compound, space group, case, theory, atomic volume [Å^3/atom], lab value
Hf3NbCN3, Pmm2, -, PET-OMAD-S (machine-learned potential), 11.4, -
zinc-blende BP, F-43m, +1% uniaxial strain along [110], GFN1-xTB (tight binding), 12.0, unstrained BP (F-43m): volume 11.68 Å³/atom (diffraction)
Ti2Rh, I4/mmm, "biaxial ε_∥ = -3.6%, (001) plane", HISS, 14.4, -
NiIn2, I4/mcm, -, optB86b-vdW, 18.6, -
K2PdF3Br, Amm2, -, vdW-DF-cx, 20.2, -
VCu, Pm-3m, -, OFR2, 12.5, -
AgTi4, I4/mmm, -, vdW-DF-cx, 16.6, -
ZnInAlSe4, I-4, -, MS1, 26.5, -